Crystal & Symmetry & System & Theory & Remark & Result & experimental value \\
\hline
TaNbO5 & No. 107 & - & PBEsol & - & me* 0.38 m_e & - \\
Pb2ZrSnO6 & No. 99 & - & vdW-DF-C09 & - & lowest optical-branch frequency at the BZ center (negative for an imaginary mode) -114.5 cm^-1 & - \\
ScIn2Al2N5 & No. 160 & - & MS2 & - & directionally averaged hole effective mass (harmonic mean) 0.776 m_e & - \\
Be2TaVB2 & No. 187 & - & MACE-MPA-0 (machine-learned potential) & - & Voigt–Reuss–Hill shear modulus 250.8 GPa; Hill-averaged Young's modulus 595.8 GPa; stiffness matrix element C11 683.2 GPa; stiffness matrix element C12 161.4 GPa; stiffness matrix element C13 178.8 GPa; stiffness matrix element C33 486.0 GPa & - \\
Sr2ZnN2 & No. 139 & -1% biaxial strain in the (100) plane & LDA & doubtful & directionally averaged hole effective mass (harmonic mean) 0.689 m_e & - \\
iron monoboride & No. 62 & +2% biaxial strain in the (010) plane & PET-OMat-S (machine-learned potential) & - & strain energy 7.358 meV per atom; average in-plane stress (tensile positive) 7.262 GPa & - \\
rhombohedral perovskite rubidium germanium iodide & - & +3% biaxial strain in the (10-10) plane & GW (G0W0 from PBE) & - & calculated band gap Eg 0.95 eV & - \\
Ta2NbC3 & No. 143 & - & SevenNet-l3i5 (machine-learned potential) & without LO-TO splitting & top zone-centre optical mode 744 cm^-1 & - \\
Nb4P2O & P-6m2 & - & r²SCAN & - & calculated band gap Eg 0.00 eV & - \\
LuScSi2O7 & No. 5 & +5.4% shear strain between [010] and [001] & r²SCAN & - & me* 2.33 m_e & - \\
WReTe4 & No. 8 & - & rev-vdW-DF2 & - & mean Re-site bond distance (CN = 6) 2.725 Å & - \\
tantalum diselenide & - & two-dimensional structure, +1.5% uniaxial strain along a shortest lattice vector & r²SCAN & without LO-TO splitting & top zone-centre optical mode 257 cm^-1 & - \\
NbSiC2 & No. 156 & -2.4% biaxial strain in the (0001) plane & LAK & - & density of states within about 0.2 eV of the Fermi energy 0.220 states/eV per atom & - \\
SnWO5 & No. 31 & - & PBEsol & doubtful & directionally averaged hole effective mass (harmonic mean) 2.343 m_e & - \\
Hg3S2Te & No. 5 & P1 order with 13% unlike pairs & PBEsol+D3(BJ) & - & directionally averaged hole effective mass (harmonic mean) 0.824 m_e & - \\
Zn6S2Se3Te & No. 156 & - & PBE+D3(BJ)+U & - & me* 0.14 m_e & - \\
Zn5S3Se2 & R3m & at 3 GPa & r2SCAN+D3(BJ)-ATM & - & me* 0.18 m_e & - \\
diamond (carbon) & - & - & LDA & - & ρ 3.602 g/cm3; average nearest-neighbor distance ⟨dNN⟩ 1.532 Å; lattice constant a 3.538 Å; mean C-site bond distance (CN = 4) 1.532 Å & density = 3.51 g/cm³ (cubic), a = 3.567 Å (diamond, 300 K) \\
Ga5AlP4As2 & No. 156 & +1.6% uniaxial strain along [11-20] & PBE & - & directionally averaged hole effective mass (harmonic mean) 0.162 m_e; strain energy 1.801 meV per atom; stress along the uniaxial loading direction (positive for tension) 1.692 GPa & - \\
CsNaPdI2Br4 & No. 119 & - & r²SCAN & - & formation energy per atom -1.09 eV per atom & - \\
Mg2CdZnO4 & P3m1 & - & PBEsol & - & lowest optical-branch frequency at the BZ center (negative for an imaginary mode) 53.70 cm^-1 & - \\
Ba3SnNb2O9 & No. 164 & - & PBE0 & - & calculated minimum direct energy gap 2.700 eV & - \\
zinc selenide & No. 194 & - & r2SCAN+rVV10 & - & formation energy per atom -0.52 eV per atom & ZnSe (F-43m): formation enthalpy = -164 kJ/mol (experimental value from handbooks) \\
trigonal potassium hexafluorogermanate & - & -1.5% uniaxial strain along [0001] & LDA & - & cell volume per atom 12.7 Å^3/atom & unstrained K2GeF6 (P-3m1): volume = 14.13 Å³/atom (diffraction) \\